Simulation summary

[MACE-MPA-0 (machine-learned potential)] MgCd2Te3 (space group No. 36): mean atomic volume = 36.2 Å³ per atom
[hybrid DFT (HSE06)] CsRbK2Cd4As4 (space group No. 12): mean atomic volume = 32.3 Å³ per atom
[rSCAN] TiLi2 (space group P6/mmm): mean atomic volume = 16.9 Å³ per atom
[optB88-vdW] ZrTaRu2 (space group No. 123): mean atomic volume = 16.7 Å³ per atom
[DFT-PBEsol] zinc-blende CdO: mean atomic volume = 16.1 Å³ per atom; vs experiment: CdO (Fm-3m): volume 12.94 Å³/atom (diffraction)
[BEEF-vdW] MgHfPd2 (space group Fm-3m): mean atomic volume = 17.6 Å³ per atom
[MACE-MPA-0 (machine-learned potential)] KRb3Pd2H4 (space group No. 38): mean atomic volume = 23.4 Å³ per atom
[DFT (r2SCAN)] VFe3 (space group No. 221), -0.5% uniaxial strain parallel to [111] (remark: doubtful): mean atomic volume = 12.1 Å³ per atom
[DFT (LDA)] Sr2AgGa (space group No. 123): mean atomic volume = 26.8 Å³ per atom
[r2SCAN+rVV10] Ni5AsTe2 (space group No. 139): mean atomic volume = 16.1 Å³ per atom
[DFT-PBEsol] Ti2Ni2InBi (space group No. 122): mean atomic volume = 17.5 Å³ per atom
[PET-OMat-S (machine-learned potential)] Ti10AlGa (space group C2/m): mean atomic volume = 16.9 Å³ per atom